{"formula": "tetragonal In1 K1 Te2", "sg": "I4/mcm", "xc": "PBE", "cell volume per atom [Å³/atom]": 35.9, "experimental value": "volume 33.78 Å³/atom (296 K, diffraction)"}
{"formula": "orthorhombic Mo2 P5 Re2 Ta1", "sg": "Amm2", "case": "at 7.5 GPa", "xc": "PBEsol", "average DOS within approximately ±0.2 eV of the Fermi level [states/eV per atom]": 0.494}
{"formula": "tetragonal Al2 Ni1 Rh1", "sg": "P4/mmm", "case": "at 4.5 GPa", "xc": "PBE", "ΔV/V0 [%]": -2.400}
{"formula": "rhombohedral Br1 Cl1 K2", "sg": "R-3m", "case": "+1.5% biaxial strain in the (0001) plane", "xc": "PBE", "cell volume per atom [Å³/atom]": 35.6}
{"formula": "orthorhombic Fe1 Mn1 Ni2", "sg": "Pmmm", "case": "+1.6% biaxial strain in the (001) plane", "xc": "MEAM (force field)", "remark": "not the ground state", "E(ε) − E(0) [meV per atom]": 5.405, "mean in-plane stress (negative in compression) [GPa]": 4.594}
{"formula": "rhombohedral Cu1 Ga1 O2", "sg": "R3m", "xc": "SevenNet-0 (machine-learned potential)", "Hill-averaged shear modulus GH [GPa]": 21.35, "E_VRH [GPa]": 60.00, "single-crystal elastic constant C11 [GPa]": 150.9, "single-crystal elastic constant C12 [GPa]": 106.0, "single-crystal elastic constant C13 [GPa]": 77.77, "single-crystal elastic constant C33 [GPa]": 134.5}
{"formula": "tetragonal Mo1 O6 W1", "sg": "P4/mmm", "xc": "PBEsol", "formation enthalpy [eV atom⁻¹]": -2.07}
{"formula": "W3ReSe8", "sg": "P-6m2", "xc": "PBE+D3(BJ)", "magnetic moment per atom [Bohr magnetons per atom]": 0.04}